First-principles data

Crystal, Space group, Case, lab value, Functional, Remark, Result
HfSnO4, Pmn21, -, -, HSE06@PBE, -, computed band-gap energy 4.12 eV
YCr₂AlO₆, "R3, no. 146", R3 order with 50% unlike pairs, -, r2SCAN+rVV10, not the ground state, "largest on-site spin moment 2.601 Bohr magnetons; E − E(R3 order, 100% unlike pairs) -12.31 meV per atom"
Ca3Ga2O6, I4/mmm, +1% uniaxial strain along [100], -, GW (G0W0 from PBE), -, computed band-gap energy 3.09 eV
Mg₂Ta₂O₇, "C2/m, no. 12", -, -, WC, doubtful: it includes the strain energy of another functional's geometry, enthalpy of formation -2.83 eV/atom
CdHgS₂, "Pna2₁, no. 33", "+1.5% biaxial strain in the (001) plane, other dimensions held", -, r²SCAN, -, computed band-gap energy 0.68 eV
Au₃Pd, "I4/mmm, no. 139", -, -, GGA-PBEsol, -, C13 177.1 GPa; C33 205.7 GPa; C44 60.63 GPa; Hill-averaged Poisson ratio 0.417; polycrystalline longitudinal elastic wave velocity vl 3.563 km s⁻¹; S-wave velocity of the polycrystalline material 1.344 km s⁻¹
ZrW₂MoSi₄, "C2/m, no. 12", -, -, MVS, -, density of states within about 0.2 eV of the Fermi energy 0.474 states/eV per atom
Ti₃Sn, "Pm3̄m, no. 221", "+2.4% biaxial strain in the (110) plane, other dimensions held", -, r2SCAN+SOC, -, density of states within about 0.2 eV of the Fermi energy 1.272 states/eV per atom; ⟨vF⟩ 1.767 10⁵ m/s; strain energy 17.87 meV per atom; average in-plane stress (σxx + σyy)/2 (tensile > 0) 6.328 GPa
ZnScBi, P4/nmm, -, -, GGA-PBEsol, -, density of states within about 0.2 eV of the Fermi energy 0.608 states/eV per atom
Pt₂SnGeSe₂, "P2₁, no. 4", -4.5% biaxial strain in the (001) plane, -, GGA-PBEsol, -, computed minimum vertical band gap 0.895 eV
Mg₂Cr₂O₇, "C2/m, no. 12", spins up-up-down, -, GAM, -, total magnetic moment per atom 0.06 μ_B/atom
Sn₂Cd₂S₃Se, "P4/mmm, no. 123", -, -, MACE-MPA-0 (machine-learned potential), -, enthalpy of formation -0.42 eV/atom
ZrV₂C₂, "R3̄m, no. 166", -, -, optB88-vdW, -, density of states within about 0.2 eV of the Fermi energy 0.456 states/eV per atom
AgZnTe₂, "Aem2, no. 39", -, -, r²SCAN, doubtful: it includes the strain energy of another functional's geometry, E − E(I4̄2d ordering) -1.290 meV per atom
Ag₅Sn₂, "P1̄, no. 2", -1.6% biaxial strain in the (010) plane, -, r²SCAN, -, cell volume per atom 19.3 Å³ per atom
MoOs₃, "Pmmn, no. 59", +1.5% biaxial strain in the (100) plane, -, r²SCAN, -, longest Mo bond length in the first coordination shell 2.819 Å; strain along the (100) plane normal -0.952 %
3R-YCuO₂, -, +3% biaxial strain in the (0001) plane, "unstrained YCuO2 (3-layer polytype, R-3m): a = 3.53, c = 17.13 Å (powder)", HSE06, -, unit-cell edge length a 3.627 Å; unit-cell edge length c 16.81 Å; theoretical density 4.796 g/cc; nearest-neighbor distance averaged over all atoms 1.944 Å; minimum distance from Y to its nearest neighbors 2.313 Å; longest Y bond length in the first coordination shell 2.313 Å
Cu5In2Sn, I4/mmm, -, -, PET-OMat-S (machine-learned potential), -, cell volume per atom 16.1 Å³ per atom
GaAlPAs, "P3m1, no. 156", -, -, BEEF-vdW, -, hole effective mass (harmonic mean over directions) 0.186 m₀
Li₇Nb₁₂O₂₄, "P1̄, no. 2", -, -, SG4, -, density of states within about 0.4 eV of the Fermi energy 0.419 states/eV per atom
C₄HClN₂S₂, "P2₁/c, no. 14", at 1.5 GPa, "C4HClN2S2 (P21/c) at ambient pressure: volume 16.40 Å³/atom (100 K, diffraction)", LDA, -, cell volume per atom 13.5 Å³ per atom
TaTiW₂, "Fm3̄m, no. 225", -, -, PET-MAD-S 1.6 (machine-learned potential), without LO-TO splitting, top zone-centre optical mode 240 cm-1
hematophanite (Pb₄Fe₃O₈Cl), -, -, "ordered moment 3.94 μB (for Fe, 10 K, neutron powder diffraction)", GGA-PBEsol, -, spin polarization ratio near the Fermi energy -66.64 %; largest on-site spin moment 3.556 Bohr magnetons
Sn₂CoNi₉, "P4/mmm, no. 123", -, -, PBEsol+DMFT, -, highest long-lived on-site d-electron moment in the paramagnetic (PM) phase 1.508 Bohr magnetons; maximum equal-time d-shell moment 1.834 Bohr magnetons